Task: estimate the r2SCAN+SOC result for TaSi3CGe3 (space group R3m).
Answer: theoretical band gap 0.0 eV

Q: What does HISS give for L21 VMn2Si (at 7.5 GPa)?
A: The theoretical band gap is 0.0 eV.

Q: What does M08-HX give for Mg2PbSnTe4 (space group P2/m)?
A: The theoretical band gap is 2.5 eV.

Q: What does HSE06 give for PtCoNi2Si2 (space group P4mm)?
A: The theoretical band gap is 0.0 eV.

Q: What does r2SCAN+D3(BJ)+SOC give for CrB-type YGe?
A: The theoretical band gap is 0.0 eV.
As measured, it has a band gap of 0 eV (metallic, no gap).

Q: What does HSE06 give for Ga2Al2As3Bi (space group Cmm2)?
A: The theoretical band gap is 0.7 eV.

Q: What does HSE06 give for MgZrP2 (space group R-3m)?
A: The theoretical band gap is 0.0 eV.

Task: estimate the PBEsol result for Sb2InGaS6 (space group R3).
Answer: theoretical band gap 1.0 eV

Q: What does AM05 give for TaWGeSi3 (space group P4mm) (+0.8% (100) biaxial strain)?
A: The theoretical band gap is 0.0 eV.

Q: What does PBEsol give for BaS2 (space group I4/mcm)?
A: The theoretical band gap is 1.2 eV.
In the lab, BaS2 (C2/c) shows a band gap of 2.7 eV (film, 295 K, optical transmission).

Q: What does BEEF-vdW give for LaCu2Pt3 (space group Cmmm)?
A: The theoretical band gap is 0.0 eV.

Q: What does PBEsol give for ScZrRhCu (space group F-43m) (at 12 GPa)?
A: The theoretical band gap is 0.0 eV.

Task: estimate the LDA result for ScGe2 (space group Cmcm) (uniaxial strain ∥ [001]: +3.6%, transverse dimensions constant).
Answer: theoretical band gap 0.0 eV
Experiment gives unstrained ScGe2 (Cmcm) a band gap of 0 eV (a metal, no gap).

Task: estimate the LDA (VWN) result for Be4Se3O (space group P-43m).
Answer: theoretical band gap 1.5 eV

Q: What does LAK give for In2S3 (space group C2/m)?
A: The theoretical band gap is 1.7 eV.
As measured, In2S3 (I41/amd) has a band gap of 2.1 eV.

Q: What does optB88-vdW give for LuTaS4 (space group C2/c) (uniaxial strain ∥ [001]: +1.5%, transverse dimensions constant)?
A: The theoretical band gap is 0.6 eV.

Q: What does HSE06 give for CoNiCu (space group P4mm)?
A: The theoretical band gap is 0.0 eV.

Q: What does r2SCAN-L give for LaSi2TaO8 (space group I-4)?
A: The theoretical band gap is 3.3 eV.

Task: estimate the r2SCAN result for In3Se2S2 (space group C2/m) (-4.5% (001) biaxial strain).
Answer: theoretical band gap 0.0 eV

Q: What does vdW-DF2 give for AgVO3 (space group R-3c)?
A: The theoretical band gap is 0.0 eV.

Q: What does HSE06 give for MgTaPt6 (space group Cmmm)?
A: The theoretical band gap is 0.0 eV.

Q: What does HSE06 give for BeZn4SeTe4 (space group Imm2) (+1% (100) biaxial strain)?
A: The theoretical band gap is 2.3 eV.

Task: estimate the HSE06 result for Al2In2PAsSb2 (space group Fmm2) (uniaxial strain ∥ [100]: +2%, transverse dimensions constant).
Answer: theoretical band gap 0.9 eV

Task: estimate the HSE06 result for Sc6O (space group P-31m) (at 0.5 GPa).
Answer: theoretical band gap 0.0 eV

Q: What does HSE12s+SOC give for ZrTiCo2Cu2In2 (space group P-4m2) (+0.8% (110) biaxial strain)?
A: The theoretical band gap is 0.0 eV.

Q: What does HSE06+D3(BJ) give for cinnabar-type HgO (+1.5% (11-20) biaxial strain)?
A: The theoretical band gap is 2.7 eV.
When unstrained HgO (montroydite, Pnma) is measured, the band gap is 1.9 eV.

Task: estimate the HSE06 result for BaS3 (space group C2/m).
Answer: theoretical band gap 0.0 eV
As measured, BaS3 (P-421m) has an optical gap of 2.6 eV (give or take 0.1, at room temperature, from a Tauc plot of transmittance, on a polycrystalline film).

Q: What does ωB97X give for Ba5SnS6 (space group C2/m)?
A: The theoretical band gap is 6.9 eV.

Q: What does optB88-vdW give for PbTe2 (space group Pa-3) (remark: doubtful: the gap is so narrow that the bands may be crossed or inverted)?
A: The theoretical band gap is 0.1 eV.

Task: estimate the DD-RSH-CAM result for CdSnGeO2Br2 (space group Cm).
Answer: theoretical band gap 3.6 eV

Q: What does HSE06 give for RbMgBiCl6 (space group P312)?
A: The theoretical band gap is 5.0 eV.

Task: estimate the HSE06 result for Sn3SSeTe (space group Cm) (at the lattice parameters of Ge3SSeTe).
Answer: theoretical band gap 0.0 eV